{"formula": "triclinic Mn4Al11", "case": "without spin polarization", "experiment": "Mn4Al11 (P-1): formation enthalpy -318.1 kJ/mol", "xc": "r2SCAN", "formation energy from the elements [eV atom⁻¹]": -0.17}
{"formula": "monoclinic hafnium oxide", "sg": "P21/c, #14", "experiment": "formation enthalpy -1144.7 kJ/mol (monoclinic, 298 K)", "xc": "r2SCAN0", "formation energy from the elements [eV atom⁻¹]": -3.88}
{"formula": "Sc2Zr2N3", "sg": "C2/m, #12", "xc": "r2SCAN", "formation energy from the elements [eV atom⁻¹]": -1.77}
{"formula": "Sc5S7", "sg": "P-1, #2", "xc": "r2SCAN", "formation energy from the elements [eV atom⁻¹]": -2.20}
{"formula": "gamma′-trinickel aluminide", "sg": "Pm-3m, #221", "experiment": "formation enthalpy -160 kJ/mol (give or take 0.017, at room temperature, by solution calorimetry)", "xc": "r2SCAN+rVV10", "formation energy from the elements [eV atom⁻¹]": -0.42}
{"formula": "Ti4NbSiSb2", "sg": "I4/mcm, #140", "xc": "r2SCAN", "formation energy from the elements [eV atom⁻¹]": -0.64}
{"formula": "AgHg2BSe4", "sg": "Pmn21, #31", "xc": "r2SCAN+rVV10", "formation energy from the elements [eV atom⁻¹]": -0.18}
{"formula": "CaPd4Ga6", "sg": "P-6m2, #187", "xc": "r2SCAN", "formation energy from the elements [eV atom⁻¹]": -0.60}
{"formula": "Ag2GaAlSe4", "sg": "I-4, #82", "xc": "HSEsol", "formation energy from the elements [eV atom⁻¹]": -0.66}
{"formula": "HfNi6Ge4", "sg": "P-6m2, #187", "xc": "r2SCAN", "formation energy from the elements [eV atom⁻¹]": -0.38}
{"formula": "Y36Mo5TeO72", "sg": "P-1, #2", "xc": "r2SCAN", "formation energy from the elements [eV atom⁻¹]": -3.53}
{"formula": "SrICl", "sg": "Pnma", "xc": "r2SCAN+rVV10", "formation energy from the elements [eV atom⁻¹]": -2.47}